Simulation summary

## MgBi2O6 (P42/mnm)
SevenNet-l3i5 (machine-learned potential) results
enthalpy of formation: -1.24 eV per atom

## Sn4Co8Ho3 (#186)
PBE results
enthalpy of formation: -0.30 eV per atom

## Mo3WN4 (#164)
PBE results
remark: doubtful: it includes the strain energy of another functional's geometry
enthalpy of formation: -0.34 eV per atom

## GeSiO4 (#4)
SCAN results
remark: doubtful: it includes the strain energy of another functional's geometry
enthalpy of formation: -2.41 eV per atom

## PtCo3Si4 (#146)
PBE results
remark: doubtful: it includes the strain energy of another functional's geometry
enthalpy of formation: -0.48 eV per atom

## ZnScGaC2 (P-4m2)
PBEsol results
enthalpy of formation: 0.55 eV per atom

## FeCs2Ge2O6 (#20)
PBE+U results
enthalpy of formation: -2.05 eV per atom

## α-cristobalite SiO2 (P41212)
PBEsol results
enthalpy of formation: -2.88 eV per atom
measured: formation enthalpy -908.3 kJ/mol, or -3.138 eV/atom (298 K)